Within DFT (PBEsol), Fe3Co5 [Amm2] (-1.2% biaxial strain in the (001) plane) is found to have a largest spin moment on one atom of 2.423 μB, an energy relative to the unstrained cell of 2.292 meV/atom and a mean in-plane stress, positive in tension of -2.562 GPa.
Within DFT (PBE), Au$_{5}$Sr [P6/mmm] (ε_[0001] = -1.5%, uniaxial) (remark: doubtful) is found to have an energy relative to the unstrained cell of 1.730 meV/atom.
TlF [Pm$\bar{3}$m] was studied in DFT (PBE), where its volume equals 20.1 Å³/atom. In experiments on TlF (Pma2), the volume is 20.52 Å³/atom (diffraction).
AlLuLaScO$_{6}$ [R3] was studied in DFT-LDA, where its formation energy equals -3.79 eV/atom.